formula & space group & case & method & atomic volume [Å³/atom] & observed \\
\hline
β-Cr$_2$N & - & -0.8% strain applied along the [0001] axis & PBEsol & 9.4 & unstrained Cr2N (P-31m): volume 9.97 Å³/atom (diffraction) \\
orthorhombic Cu4 Pd1 & #71 & - & PBEsol & 12.0 & Cu4 Pd1 (P42/m): volume 12.44 Å³/atom (diffraction) \\
rhombohedral C3 N6 Y2 & #167 & biaxially strained by +3.6% in the (0001) plane & r2SCAN & 17.1 & - \\
CaHfPb2O6 & F-43m & - & r2SCAN+rVV10 & 14.2 & - \\